{"compound": "MgSnBr₆", "space_group": "R3̄", "system": "+3% biaxial strain in the (0001) plane, other dimensions held", "method": "evGW@r2SCAN", "calculated minimum direct band gap [eV]": 3.480}
{"compound": "AuAg", "space_group": "P6̄m2", "method": "r2SCAN", "formation enthalpy [eV/atom]": 0.0, "experiment": "Ag0.5Au0.5 (alloy, Fm-3m): formation enthalpy = -0.95 kcal/mol, or -0.0412 eV/atom (solid solution)"}
{"compound": "RbSrMg₄", "space_group": "F4̄3m", "system": "on the lattice of BaSrMg4", "method": "LDA", "remark": "doubtful", "density of states N(E) averaged over approximately EF ± 0.2 eV [states/eV per atom]": 0.802}
{"compound": "InGa₃NP₂As", "space_group": "Pmm2", "system": "-1.5% biaxial strain in the (001) plane", "method": "HSE06", "calculated bandgap energy [eV]": 0.6}
{"compound": "K₄Na₂AsP", "space_group": "P6̄m2", "method": "PET-OMat-S+D3(BJ) (machine-learned potential)", "formation enthalpy [eV/atom]": -0.4}
{"compound": "CaF2", "space_group": "Fm-3m", "system": "+3.38% shear strain between [001] and [110]", "method": "PBEsol", "min. optical phonon freq. at Γ (imag. as negative) [cm^-1]": 232.7, "κl,avg (300 K) [W/m-K]": 8.172, "directionally averaged lattice thermal conductivity at room temperature without isotope scattering [W/m-K]": 8.207, "experiment": "unstrained CaF2 (Fm-3m): thermal conductivity = 9.7 W/(m K) (295 K, two-strip method)"}
{"compound": "Ni₂Cu₂Ge", "space_group": "P3̄m1", "system": "on the lattice of Ni2Zn2Ge", "method": "r2SCAN", "mean nearest-neighbour (NN) spacing [angstrom]": 2.411, "mean Cu-site bond distance (CN = 8) [angstrom]": 2.567}
{"compound": "CaMg₅Se₆", "space_group": "C2/m", "system": "at 4 GPa", "method": "r2SCAN", "V/N [A^3/atom]": 20}
{"compound": "GeN₂", "space_group": "Pa3̄", "system": "on the lattice of SiN2", "method": "r2SCAN", "min. optical phonon freq. at Γ (imag. as negative) [cm^-1]": 253.8}
{"compound": "Ti₂NbAl₅", "space_group": "I4/mmm", "method": "HSE06", "calculated bandgap energy [eV]": 0.0}
{"compound": "C₅H₃ClN₂O₂", "space_group": "P1", "system": "at 6 GPa", "method": "r2SCAN+D3(BJ)", "V/N [A^3/atom]": 9, "experiment": "C5H3ClN2O2 (P1) at ambient pressure: volume = 11.50 Å³/atom (100 K, diffraction)"}
{"compound": "Mg₆TeS₅", "space_group": "Cm", "method": "r2SCAN+D4", "electron effective mass m* [m_e]": 0.27}